DFT results

rutile NiF2 (P42/mnm), +1.6% equibiaxial strain in (001), other strain components zero by DFT (PBE) => mean electron effective mass 2.15 electron masses
B4PAsSb2 (P3m1) by PET-MAD-S 1.6 (machine-learned potential) => bulk modulus 128 GPa
ZrNi6Si6 (P6/mmm), -0.75% uniaxial strain along [0001] by GFN1-xTB (tight binding) => volume 14.2 Å³ per atom
zinc-blende InP (F-43m) by DFT (PBE) => volume 26.4 Å³ per atom [observed: volume 25.27 Å³/atom (diffraction)]
orthorhombic GeSe, -3% uniaxial deformation along [001] by DFT-LDA => energy relative to the unstrained cell 1.538 meV/atom, uniaxial stress, positive in tension -0.727 GPa
Al4CuIr (P4/mmm) by DFT (PBE) => density of states within about 0.2 eV of the Fermi level 0.416 states/eV per atom
NiPdCoMn3 (P4mm) by DFT (PBE) => net magnetic moment 2.27 μB per atom
PtCo (Pm-3m) by DFT (PBE) => net magnetic moment 1.16 μB per atom [observed: PtCo (P4/mmm): saturation moment per atom 1.2 μB (magnetization)]
SnSe2, sheet, on the lattice of ZrSe2 by PBE0@PBE => calculated smallest direct gap 2.482 eV
Al3GaIn2P6 (Cm), +2% uniaxial deformation along [010] by DFT (PBEsol) => energy relative to the unstrained cell 2.883 meV/atom, uniaxial stress, positive in tension 2.117 GPa
PtSnS2Se2, 2D slab by r2SCAN meta-GGA => ionization potential 6.28 eV
ZrO2 (P42/nmc) by PET-MAD-S 1.6 (machine-learned potential) => elastic constant C44 24.84 GPa, Poisson's ratio (Hill average) 0.331 [observed: Poisson's ratio 0.31 (298 K, partially stabilised with 3 mol% Y2O3)]